Calculated properties

Q: What does r²SCAN+rVV10 give for nickel indium tin oxide (NiIn2SnO6) [R3, rhombohedral] (remark: doubtful)?
A: The hole mass (harmonic mean over directions) is 2.283 m_e.

Q: What does r²SCAN give for magnesium copper molybdenum oxide (MgCuMo2O8) [P2, monoclinic]?
A: The energy of formation is -2.1 eV per atom.

Task: estimate the PBEsol result for intermetallic WRu4 [I4/m, tetragonal] (remark: without LO-TO splitting).
Answer: top optical phonon 211 cm⁻¹

Q: What does r²SCAN give for intermetallic SmMn2Sn2 [I4/mmm, tetragonal] (remark: not the ground state)?
A: The energy of formation is -0.4 eV per atom.

Q: What does PET-OMat-S (machine-learned potential) give for AgAuNiSn [P3m1]?
A: The energy of formation is 0.1 eV per atom.

Task: estimate the RS-DDH result for C14H14N4O4 [P-1, triclinic] (pressurized to 4 GPa).
Answer: calculated smallest direct gap 4.079 eV

Task: estimate the r²SCAN result for Co4ZnIn3 [P4/mmm].
Answer: bulk modulus 160 GPa

Q: What does PBEsol give for intermetallic Nb2Re7 [P-3m1, trigonal]?
A: The energy of formation is 0.1 eV per atom.

Task: estimate the MGGAC result for vanadium palladium silicide (V2PdSi2) [P4/mbm, tetragonal] ((001) in-plane biaxial strain of -2.25%, no out-of-plane cell relaxation).
Answer: density of states within about 0.2 eV of the Fermi level 0.800 states/eV per atom

Q: What does PBEsol give for scandium nickel gallium germanide (Sc3NiGa3Ge2) [P-62m, hexagonal] (remark: without LO-TO splitting)?
A: The top optical phonon is 270 cm⁻¹.

When TeTi (P63/mmc) at ambient pressure is measured, the volume is 20.34 Å³/atom (diffraction).
Q: What does N12 give for NiAs-type TeTi [P6_3/mmc, hexagonal] (pressurized to 1.5 GPa)?
A: The volume is 19 Å³ per atom.

Task: estimate the r²SCAN result for Fe2NS3 [Pm, monoclinic].
Answer: volume 12 Å³ per atom

Q: What does MACE-MPA-0 (machine-learned potential) give for intermetallic CoInAl4 [Pm, monoclinic]?
A: The volume is 17 Å³ per atom.

Q: What does BLYP give for a sheet of AlOCl (on the lattice of VOCl)?
A: The calculated smallest direct gap is 5.558 eV.

Task: estimate the TM result for CrFePt2 [C2/m] (remark: doubtful: it includes the strain energy of another functional's geometry).
Answer: energy relative to the Pmm2 order 7.585 meV/atom

Task: estimate the r²SCAN+D3(BJ) result for molybdenum germanide (MoGe2) [Pnma, orthorhombic].
Answer: density of states within about 0.4 eV of the Fermi level 0.135 states/eV per atom

Q: What does PBEsol give for 87R-CSi (+1.2% (11-20) biaxial strain)?
A: The energy relative to the unstrained cell is 5.015 meV/atom and the mean in-plane stress, positive in tension is 6.377 GPa.

Task: estimate the PET-MAD-S 1.6 (machine-learned potential) result for hafnium titanium germanide (HfTiGe) [P-62m, hexagonal].
Answer: energy of formation -0.7 eV per atom

Q: What does SevenNet-l3i5 (machine-learned potential) give for Mo2Co5Ni [Amm2]?
A: The shear modulus (Hill average) is 69.05 GPa, the Young's modulus (Hill average) is 189.3 GPa, the Poisson's ratio (Hill average) is 0.371, the longitudinal speed of sound in a polycrystal is 5.881 km/s, the transverse speed of sound in a polycrystal is 2.662 km/s and the elastic Debye temperature is 394.6 K.

Task: estimate the r²SCAN result for intermetallic Ni5In3 [Cmmm, orthorhombic].
Answer: volume 14 Å³ per atom

Q: What does r²SCAN give for cadmium magnesium oxide (CdMg7O8) [P3m1, trigonal]?
A: The volume is 12 Å³ per atom.

Q: What does PBEsol give for BaPbNCl [Pmm2] (at 6 GPa)?
A: The density of states within about 0.2 eV of the Fermi level is 0.217 states/eV per atom and the mean Fermi velocity is 4.932 10⁵ m/s.

Task: estimate the PBEsol result for thallium manganese tin telluride (Tl2MnSnTe4) [I-42m, tetragonal] ((001) in-plane biaxial strain of +2%, no out-of-plane cell relaxation).
Answer: calculated band gap 0.3 eV

Q: What does r²SCAN give for In5S3Sb3 [Pmm2, orthorhombic]?
A: The volume is 33 Å³ per atom.